r2SCAN run on AlCa2Si3 (Fmmm) finished: planar-surface α_s = 46 %, plasmonic FOM (−Re ε/Im ε) at 250 nm = 0.55, 250 nm reflectivity = 55 %, visible light transmission (VLT) at 10 nm film thickness = 60 %
PBEsol, at 300 K with vibrations run on AgPrAs2 (Pnma) finished: PBEsol volume at 300 K including vibrational effects = 21.57 Å³/atom; vs measured: volume 21.57 Å³/atom (diffraction)
r2SCAN run on MgBaS4 (P21/c) finished: crystallographic density D_x = 3.37 g/cm^3, E_compound − E_competing phases = 122 meV atom⁻¹, E_coh per atom = 3.89 eV/atom
r2SCAN+D4 run on TiOCl2 (Imm2) finished: static dielectric constant ε_0 = 13.2
r2SCAN run on Cd2CaP2 (P-3m1) finished: mean atomic volume = 22.4 Å³/atom; vs measured: volume 22.28 Å³/atom (diffraction)
r2SCAN run on Li2ZrTl (Fm-3m) finished: crystallographic density D_x = 7.28 g/cm^3, E_coh per atom = 2.75 eV/atom, Fermi-level density of states = 0.325 per eV per atom
r2SCAN run on pyrochlore La2Ti2O7 (Fd-3m) finished: crystallographic density D_x = 5.69 g/cm^3, E_compound − E_competing phases = 62 meV atom⁻¹, E_coh per atom = 6.95 eV/atom; vs measured: La2Ti2O7 (monoclinic layered perovskite, P21): density 5.78 g/cm³ (theoretical density from unit cell)
a learned potential, which relaxed it where DFT didn't run on Ni4LaSrSiP3 (P4mm) finished: average atomic volume at the MLIP-relaxed geometry = 15.48 Å³/atom, energy of formation from structural optimisation using only a machine-learning force field = -0.899 eV/atom, energy above hull after MLIP-only relaxation = 57 meV atom⁻¹
r2SCAN+rVV10 run on NaIO2F2 (Cmcm) finished: E_form = -1.55 eV/atom; vs measured: formation enthalpy -1.466 eV/atom (298 K, solution calorimetry)
r2SCAN run on Rh2CdTe (Fm-3m) finished: crystallographic density D_x = 10.88 g/cm^3, E_compound − E_competing phases = 250 meV atom⁻¹, E_coh per atom = 3.59 eV/atom, Fermi-level density of states = 0.93 per eV per atom
r2SCAN+rVV10 run on S3O8 (Cm) finished: mean atomic volume = 15.0 Å³/atom
r2SCAN run on NaTcSiO6 (F-43m) finished: E_form = -1.86 eV/atom
PBEsol with the coupling to phonons run on ZrMo3Tc4 (Im-3m) finished: Sommerfeld coefficient = 30.75 mJ/(mol K²)
G0W0 with spin-orbit coupling run on ScNaSe2 (R-3m) finished: calculated E_gap = 2.72 eV
Boltzmann equation in PET-OMAD, on a structure that the potential relaxed and DFT didn't run on Cs2SbO6As (P21/m), temperature: 300 finished: Tr(κ_L)/3 at 300 K (BTE, ML interatomic potential) = 0.90 W/mK, largest principal value of the lattice thermal conductivity tensor at 300 K (machine learning interatomic potential, phonon BTE) = 1.86 W/mK, lowest directional lattice thermal conductivity at 300 K from the Boltzmann transport equation with a machine-learning interatomic potential = 0.30 W/mK, highest-to-lowest directional ratio of lattice thermal conductivity κ_l at 300 K obtained by solving the BTE with a machine learning potential (MLP) = 6.31, average isotopically pure lattice thermal conductivity at 300 K (BTE, machine-learning potential) = 0.91 W/mK, MLIP-BTE average phonon linewidth normalized by frequency at 300 K = 6.7 %
r2SCAN+rVV10 run on LiGeBr3 (P1) finished: pressure coefficient of the mean refractive index = 157.88 10⁻³ per GPa, maximum stress-optic coefficient = 215.8 per TPa, maximum acousto-optical figure of merit n⁶p²/(ρv³) for longitudinal sound waves = 2226.3 10⁻¹⁵ s³/kg, maximum n⁷p²/(ρv) for Brillouin scattering = 10205.1 10⁻⁹ m² s/kg